Simulation summary

| formula | space group | system | experimental value | method | remark | result |
|---|---|---|---|---|---|---|
| Al2PAs | R-3m | neutral P-on-Al antisite, 52-atom cell, from the pure elements | - | PBE | - | defect formation enthalpy ΔHf 1.06 eV |
| TiCoSi (titanium cobalt silicide) | P-62m | (10-10) surface, 15.6 Å thick | - | r²SCAN | - | theoretical Eg 0.00 eV |
| SnGe2SeTe2 | Cm | point defect In_Ge (site 1 of 2), substitution level 1/8 | - | PBEsol | doubtful | substitution energy -0.30 eV |
| 1T-PtSe2 | P-3m1 | sheet, 1 layer | - | rev-vdW-DF2 | - | EA 4.33 eV |
| InCr3O4Cl4 | Pmm2 | 2D form, number of layers: 1 | - | rVV10 | - | average distance from each atom to its closest neighbor 2.150 Å; vertical distance between the top and bottom atoms 5.320 Å; length of lattice vector a 3.907 Å; lattice parameter b 6.676 Å |
| Ag-Cu-Ni-Sn compound AgCuNiSn | F-43m | (110) surface, 8.9 Å thick | - | PBE | - | average distance from each atom to its closest neighbor 2.633 Å; film thickness measured between the outermost atomic centers 7.486 Å; closest atom–atom distance 2.577 Å |
| CdPb3Se4 (cadmium lead selenide) | Pm-3m | - | - | optB88-vdW | - | bulk modulus B 47 GPa |
| Co-Ni-Al compound CoNiAl2 | I4/mmm | - | - | PET-OMat-S (machine-learned potential) | - | mean atomic volume 11.9 A^3/atom |
| Rb2CdCl4 (rubidium cadmium chloride) | I4/mmm | (100) surface, 5.2 Å thick | - | r²SCAN | - | ionisation energy 6.68 eV |
| TaW2Ge2Si4 | Cm | (010) surface, 9.2 Å thick | - | r²SCAN | - | vacuum work function 4.27 eV |
| 3R-NbSe2 | - | 2D form, N = 4 layers | NbSe2 (P63/mmc): work function 5.9 eV | r²SCAN | - | vacuum work function 5.73 eV |
| WMoS2Se2 | Pm | 2D form, N = 2 layers | - | PBE+D3(BJ) | - | cleavage energy Ecl 0.63 J m⁻² |
| marcasite-type RuAs2 | - | (100) surface, 13.6 Å thick | - | PBE | - | E_surf 1.94 J m⁻² |
| Ba2SeS3 | P1 | - | - | PET-MAD-S 1.6 (machine-learned potential) | - | polycrystalline shear wave velocity 1.799 km s⁻¹; Debye temperature ΘD from the average sound velocity 191.6 K |
| WMoSe4 | P-6m2 | neutral H interstitial, 24-atom cell | Mo0.5W0.5Se2 (monolayer, P63/mmc): optical gap 1.63 eV (monolayer, 12 K, photoluminescence) | HSE06 | - | theoretical maximum gap around the Fermi energy 0.669 eV; theoretical energy of the lowest unoccupied state relative to the highest occupied state 0.000 eV |
| SnSb2S2Te2 | R3m | - | - | optB88-vdW | - | theoretical maximum gap around the Fermi energy 0.298 eV; theoretical energy of the lowest unoccupied state relative to the highest occupied state 0.298 eV |
| bcc Au | - | (110) surface, 9.2 Å thick | - | WC | - | N(E) within ~0.2 eV of EF 0.309 states/eV per atom |
| SrMn2P2 (strontium manganese phosphide) | P-3m1 | - | - | LDA | - | N(E) within ~0.2 eV of EF 0.769 states/eV per atom; spin polarisation near the Fermi level 1.28 %; maximum atom-resolved spin moment 1.503 μ_B |
| Ta2Mo2CN3 | P3m1 | - | - | PET-OMAD-S (machine-learned potential) | - | formation energy from the elements -0.70 eV per atom |
| zinc-blende CdTe | F-43m | Ag substituting for Cd, 1 in 16 | - | PBE | - | length of lattice vector a 6.577 Å; average of the 4 shortest interatomic distances from the doping site 2.787 Å; volume change per atom -0.835 % |
| Sb2Te3 | - | sheet | - | PBE+D3 | - | ionisation energy 4.92 eV |
| YNiPt4 | Cmmm | - | - | PET-OMat-S (machine-learned potential) | - | polycrystalline shear wave velocity 2.135 km s⁻¹; Debye temperature ΘD from the average sound velocity 275.3 K |
| GaVC2 | P3m1 | (11-20) surface, 8.4 Å film | - | PBE | - | vacuum work function 4.16 eV |
| Cs2Pd2PtS4 (cesium palladium platinum sulfide) | Fmmm | - | - | PET-MAD-S 1.6 (machine-learned potential) | - | bulk modulus B 25 GPa |
| galena (PbS) | Fm-3m | - | band gap 0.41 eV (direct) | r²SCAN | - | theoretical maximum gap around the Fermi energy 0.753 eV; theoretical energy of the lowest unoccupied state relative to the highest occupied state 0.753 eV |
| rhombohedral CrCl3 | - | 2D form, N = 2 layers | - | rVV10 | - | EA 5.03 eV |
| elpasolite Cs2LiYCl6 | Fm-3m | Tl substituting for Cs, 1 in 8 | - | PBEsol+SOC | doubtful: it includes the strain energy of another functional's geometry | substitution energy 2.71 eV |
| HfTiSi2 (hafnium titanium silicide) | P21/m | (010) surface, 7.4 Å thick | - | PBE | - | E_surf 1.84 J m⁻² |
| LaB5P | P4mm | (110) surface, 8.9 Å thick | - | PBE | - | theoretical Eg 0.00 eV |
| Zr-Pt-Zn compound Zr4PtZn | C2/m | (100) surface, 21.7 Å thick | - | PET-OMAD-S (machine-learned potential) | - | E_surf 2.03 J m⁻² |
| InAlPAs | R3m | - | - | HSE06 | - | theoretical minimum direct band gap 1.387 eV |
| Zr3TiN2 (zirconium titanium nitride) | Amm2 | neutral point defect N_i, periodic cell with 24 atoms | - | PBE | - | maximum change in position of a host atom 0.175 Å |